First-principles data

Q: What does rVV10 give for NiPS3 (C2/m) (+1.5% biaxial strain in the (001) plane)?
A: The magnetic moment is 0.00 μB/atom.

Task: estimate the DFT-r2SCAN result for FeGaO3 (R32) (remark: not the ground state).
Answer: magnetic moment 1.00 μB/atom
In the lab, FeGaO3 (orthorhombic Pc2_1n, Pna21) shows a saturation moment per atom of 0.09 μB (ceramic, 5 K, vibrating sample magnetometry).

Q: What does DFT-PBEsol give for Mn3Co3Pt2 (P4mm) (+2% biaxial strain in the (001) plane) (remark: not the ground state)?
A: The magnetic moment is 2.06 μB/atom.

Q: What does PBE+U give for CsNi4F13 (I-4)?
A: The magnetic moment is 0.00 μB/atom.

Task: estimate the PBE+D3(BJ) result for Mn2Sb2Te5 (P-3m1) (+0.75% uniaxial strain along [11-20]).
Answer: magnetic moment 1.07 μB/atom

Task: estimate the DFT-PBEsol result for antiperovskite Co3GaN.
Answer: magnetic moment 0.47 μB/atom

Task: estimate the DFT (LDA) result for CrNb2CN2 (Imm2).
Answer: magnetic moment 0.27 μB/atom

Task: estimate the DFT-PBE result for Co4Ni3Al7 (P3m1).
Answer: magnetic moment 0.33 μB/atom

Task: estimate the DFT-PBEsol result for Mn2NCl (Pm).
Answer: magnetic moment 0.00 μB/atom

Q: What does RPBE give for a free-standing 2D crystal of MnBi2Se4?
A: The magnetic moment is 0.71 μB/atom.

Task: estimate the DFT-PBE result for stannite-type Cu2MnSnS4.
Answer: magnetic moment 0.61 μB/atom
When it is measured, the saturation moment per atom is 0.5875 μB (in a saturating field, 1.4 K, vibrating-sample magnetometry).

Task: estimate the DFT (LDA) result for YCo3 (R-3m) (-2.4% biaxial strain in the (0001) plane).
Answer: magnetic moment 0.46 μB/atom
In experiments on YCo3 (R-3m), the net moment is 0.45 μB/atom (by vibrating-sample magnetometry, on a powder).

Task: estimate the DFT-PBEsol result for MnFe2 (Fmmm).
Answer: magnetic moment 1.70 μB/atom

Q: What does DFT-PBEsol give for ZrCrN2 (P-6m2) (remark: not the ground state)?
A: The magnetic moment is 0.67 μB/atom.

Q: What does DFT-PBE give for PdCo2 (P-6m2)?
A: The magnetic moment is 1.27 μB/atom.

Task: estimate the HSE03 result for CrTaN2 (Cm) (remark: not the ground state).
Answer: magnetic moment 0.83 μB/atom

Task: estimate the DFT-PBEsol result for RuCoNi (C2/m) (remark: doubtful: two programs disagree under PBEsol).
Answer: magnetic moment 0.57 μB/atom

Task: estimate the vdW-DF-cx result for GaVTe4 (P-6m2) (on the lattice of AlVTe4).
Answer: magnetic moment 0.13 μB/atom

Task: estimate the WC result for HfVTe4 (P2/m).
Answer: magnetic moment 0.23 μB/atom

Q: What does DFT-PBE give for PbMnO3 (P6_3/mmc)?
A: The magnetic moment is 0.60 μB/atom.

Q: What does PBE+U give for Eu3Ag8Sn3 (Pnnm)?
A: The magnetic moment is 1.53 μB/atom.

Q: What does PBE+U give for LiBiCr2O6 (Cmm2)?
A: The magnetic moment is 0.40 μB/atom.

Q: What does LAK give for siderite (FeCO3) (R-3c) (+0.8% biaxial strain in the (0001) plane)?
A: The magnetic moment is 0.80 μB/atom.

Q: What does DFT-r2SCAN give for BiFe3F12 (Im-3m)?
A: The magnetic moment is 0.31 μB/atom.

Task: estimate the DFT-r2SCAN result for CoNi3 (R-3m) (+1.5% biaxial strain in the (0001) plane).
Answer: magnetic moment 0.99 μB/atom
Experiment gives unstrained CoNi3 (Fm-3m) a saturation moment per atom of 0.9 μB (extrapolated to 0 K and infinite field, magnetic induction).

Q: What does DFT-r2SCAN give for MnFe2CoB2 (Cm)?
A: The magnetic moment is 1.52 μB/atom.

Task: estimate the PBEsol+U result for tetragonal perovskite CaMnO3.
Answer: magnetic moment 0.00 μB/atom

Task: estimate the DFT-PBE result for V6GaSi (Pm-3) (+3% biaxial strain in the (001) plane).
Answer: magnetic moment 0.00 μB/atom

Q: What does LDA+U give for ordered MnZr0.5Ti0.5O3 (R3) (remark: not the ground state)?
A: The magnetic moment is 1.00 μB/atom.

Q: What does revPBE give for La2CoCuSb4 (P-4m2)?
A: The magnetic moment is 0.20 μB/atom.

Task: estimate the DFT-PBEsol result for V4CrN5 (I4/m).
Answer: magnetic moment 0.06 μB/atom

Q: What does DFT-PBEsol give for EuCdZnP2 (P3m1)?
A: The magnetic moment is 1.40 μB/atom.